First-principles data

formula, symmetry, method, average volume per atom [Å^3/atom], lab value
CaZr2Ru2, I4/mmm, r2SCAN+rVV10, 21.8, -
TaIrSi, F-43m, PET-MAD-S 1.6 (machine-learned potential), 17.4, TaIrSi (Pnma): volume 14.64 Å³/atom (diffraction)
Cd2SnPbGe2P2As2, P1, r2SCAN+SOC, 24.5, -
tetragonal CrMgSr2O6, "I4/m, No. 87", r2SCAN, 11.5, -